Computed values

| compound | symmetry | case | measured | method | calculated band gap [eV] |
|---|---|---|---|---|---|
| CrW$_{4}$ | R$\bar{3}$m, No. 166 | (0001)-oriented surface, 4.5 Å thick | - | DFT-PBE | 0.00 |
| zinc-blende ZnTe | - | (1 1 0)-oriented surface, 8.6 Å thick | bulk ZnTe (F-43m): band gap = 2.26 eV | RPBE | 2.07 |
| CuAu-I GaAlAs$_{2}$ | - | - | - | GW (G₀W₀@PBEsol) | 1.51 |
| ZnTl$_{2}$GeSe$_{4}$ | I$\bar{4}$2m, No. 121 | (1 0 0)-oriented surface, 11.9 Å thick | - | HSE06@PBE | 1.10 |
| In$_{2}$Cd$_{2}$MgSiO$_{8}$ | Cm, No. 8 | - | - | DFT-PBE | 1.05 |
| Al$_{2}$GaAs$_{3}$ | P3m1, No. 156 | (11$\bar{2}$0)-oriented surface, 10.1 Å thick | - | PBE0@PBE | 2.10 |
| Ti2CN | Cmmm | (010) surface, 17.0 Å film | - | DFT (LDA) | 0.00 |
| FeSi-type RuSi | - | (0 0 1)-oriented surface, 9.4 Å thick | bulk RuSi (P213): band gap = 0.31 eV (activated resistivity) | AM05 | 0.00 |
| MoSTe | Cm, No. 8 | - | - | HSE06@PBE | 1.09 |
| In$_{2}$PSb | P3m1, No. 156 | (11$\bar{2}$0)-oriented surface, 6.7 Å thick | - | DFT-HSE06 | 1.30 |
| Mg$_{2}$BaP$_{2}$ | P$\bar{3}$m1, No. 164 | - | - | PBE+D4 | 1.40 |
| Sn$_{3}$PbO$_{8}$ | Cmmm, No. 65 | (1 0 0)-oriented surface, 10.2 Å thick | - | DFT-PBEsol | 0.53 |